Crystal & System & Theory & Theoretical bandgap [eV] & expt. \\
\hline
rhombohedral Al$_{4}$C$_{3}$ & +3.38% shear strain between [0001] and [11-20] & DD-RSH-CAM & 2.23 & unstrained Al4C3 (R-3m): band gap = 2.3 eV (single crystal, optical absorption) \\